## TiZrPbSe$_6$ (R3, #146)
hybrid DFT (HSE06) results
theoretical band gap E$_g$: 0.0 eV

## ZrSe$_2$ (R$\bar{3}$m, #166)
r2SCAN+rVV10+SOC results
theoretical band gap E$_g$: 0.4 eV
measured: ZrSe2 (P-3m1): band gap 1.18 eV

## Cd$_2$Hg$_2$ZnTe$_5$ (R3m, #160)
evGW@r2SCAN results
theoretical band gap E$_g$: 0.9 eV

## MgCu$_2$SnSe$_3$Te (Cm, #8)
mTASK results
theoretical band gap E$_g$: 0.6 eV

## BeCd$_2$Zn$_2$Te$_5$ (R3m, #160)
hybrid DFT (HSE06) results
theoretical band gap E$_g$: 1.8 eV

## SiHF$_3$ (Cmc2$_1$, #36)
DD-r2SCANH results
theoretical band gap E$_g$: 14.3 eV

## Ge4Te7Se (P3m1)
DFT (r2SCAN) results
theoretical band gap E$_g$: 0.0 eV

## Mg2La3In (P4/mmm)
DFT (LDA) results
theoretical band gap E$_g$: 0.0 eV